Simulation summary

We ran HSE06 hybrid DFT on CsNaSe (P4/nmm) and found that its calculated bandgap is 3.1 eV.
We ran r2SCAN meta-GGA on Mg2PdGa3 (Cmcm) and found that its solar absorptivity of a planar surface is 28 %, its plasmonic figure of merit −ε′/ε″ at 300 nm is 0.90, its reflectance R at λ = 300 nm is 62 %, its visible light transmittance of a film 10 nm thick is 15 % and its difference in reflectivity between polarization directions at a wavelength of 300 nm is 4 points.
We ran r2SCAN meta-GGA on Sc2Ni4Pd2B (P4/mmm) and found that its volume per atom is 13 A^3/atom.
When LiZn4N3 (R-3m) is calculated with r2SCAN meta-GGA, the volume per atom is 12 A^3/atom.
When Ba2As (P-3m1) is calculated with r2SCAN meta-GGA, the theoretical density is 3.58 g cm⁻³, the cohesive energy per atom is 3.41 eV atom⁻¹ and the density of states at the Fermi level is 0.474 per eV per atom.
When Mg4AlPS4 (I-4) is calculated with r2SCAN meta-GGA, the electron band mass is 0.43 m_0.
We ran r2SCAN meta-GGA on HfNiSi (Pnma) and found that its formation energy from the elements is -0.9 eV atom⁻¹.
We ran r2SCAN+rVV10 on CsNaAsH (P3m1) and found that its net magnetization is 0.0 μB per atom.
When Heusler DyPd2In (wavelength: 633, thickness: 10) is calculated with DFT (PBEsol), the b* component in CIE L*a*b* color space is 17, the metric chroma (C*) is 25, the solar absorptivity of a planar surface is 35 %, the visible light transmittance of a film 10 nm thick is 61 %, the hyperbolic window width ΔE is 0.00 eV and the difference in reflectivity between polarization directions at a wavelength of 633 nm is 0 points.
When YbPd2Sn (Fm-3m) is calculated with r2SCAN meta-GGA (remark: the magnetic order is undecided), the net magnetization is 0.1 μB per atom.
When GeF2 (P2_12_12_1) is calculated with r2SCAN meta-GGA, the volume per atom is 16 A^3/atom. Experimentally, GeF2 (P212121) has a volume of 16.73 Å³/atom (diffraction).
We ran DFT (PBEsol) on NbGeSb (P4/nmm) and found that its formation energy from the elements is -0.4 eV atom⁻¹.
We ran G0W0 with spin-orbit coupling on RbNaTe (P-62m) and found that its calculated bandgap is 3.2 eV.
When Hg2GeSe4 (I-4) is calculated with r2SCAN+rVV10, the net magnetization is 0.0 μB per atom.
We ran anisotropic Eliashberg theory in PBEsol on NaIr2Si2 (I4/mmm) and found that its superconducting critical temperature T_c (anisotropic Migdal–Eliashberg) is 0.5 K.
When Mg4As2Se (R-3m) is calculated with r2SCAN meta-GGA, the high-frequency dielectric constant ε_∞ is 7.72.
We ran the Bethe-Salpeter equation (on r2SCAN's bands) on Cs2Al[B(OH)4](OH)4 (P-4) (gap: G0W0) and found that its BSE binding energy of the lowest singlet exciton is 1.072 eV, its energy of the first bright exciton relative to the lowest singlet exciton is 0.000 meV, its energy spacing from the lowest singlet exciton (S_1) to the first nondark one is 0.000 meV, its total oscillator strength per unit volume of the lowest-energy bright exciton is 0.27 per nm³, its oscillator strength f of the lowest-energy bright exciton, maximized over light polarization is 0.4 per nm³ and its exciton singlet–triplet splitting is 132.7 meV.
We ran a learned potential, at 300 K with vibrations, on a structure that the potential relaxed and DFT didn't on TcCdB4 (Pbam) and found that its V(300 K) from an ML potential including phonons is 10.08 A^3/atom.
We ran r2SCAN meta-GGA on Rb2AuTl (I4/mmm) (no spin) and found that its formation energy from the elements is 0.0 eV atom⁻¹.
We ran r2SCAN meta-GGA on Tm4IrHg3 (P4/mmm) and found that its volume per atom is 23 A^3/atom.
We ran r2SCAN+rVV10 on PbIBr (R-3m) and found that its calculated direct band gap is 2.78 eV.
When SrInGe (Pnma) is calculated with r2SCAN+rVV10, the theoretical density is 5.62 g cm⁻³, the energy relative to competing phases is 37 meV per atom, the cohesive energy per atom is 3.46 eV atom⁻¹ and the density of states at the Fermi level is 0.25 per eV per atom.
We ran DFT (PBEsol) on LiMgAuIn (F-43m) (wavelength: 633, thickness: 10) and found that its smallest eigenvalue of the plasma frequency tensor is 7.12 eV, its photon-energy span of the optically clear window above the lowest-lying plasmon mode is 0.00 eV, its reflectance R at λ = 633 nm is 25 %, its plasmonic figure of merit −ε′/ε″ at 633 nm is 0.00, its CIELAB L* is 73 and its red–green coordinate a* is -12.
We ran r2SCAN+rVV10 on ScTa2NSe5 (P-1) and found that its formation energy from the elements is -1.1 eV atom⁻¹.